1. Hf5Zr2N2 [C2/m], pH: 7: a Pourbaix diagram (r2SCAN, with tabulated energies of ions and oxides) aqueous decomposition free energy ΔG_pbx at 0 V and pH 7 4.25 eV/atom, fraction of atoms, not counting oxygen and hydrogen, that pass into solution or the gas phase at pH 7 and a potential of 0 V 22 %, volume of oxygen-bearing solid decomposition products relative to the original volume at 0 V and pH 7 1.5
2. orthorhombic TbAuGa₂ [Cmcm], pH: 7: a Pourbaix diagram (r2SCAN, with tabulated energies of ions and oxides) aqueous decomposition free energy ΔG_pbx at 0 V and pH 7 1.51 eV/atom, fraction of atoms, not counting oxygen and hydrogen, that pass into solution or the gas phase at pH 7 and a potential of 0 V 25 %, volume of oxygen-bearing solid decomposition products relative to the original volume at 0 V and pH 7 0.7
3. hexagonal BaMg₂ [P6₃/mmc], pH: 7: a Pourbaix diagram (r2SCAN, with tabulated energies of ions and oxides) aqueous decomposition free energy ΔG_pbx at 0 V and pH 7 4.50 eV/atom, fraction of atoms, not counting oxygen and hydrogen, that pass into solution or the gas phase at pH 7 and a potential of 0 V 100 %, volume of oxygen-bearing solid decomposition products relative to the original volume at 0 V and pH 7 0.0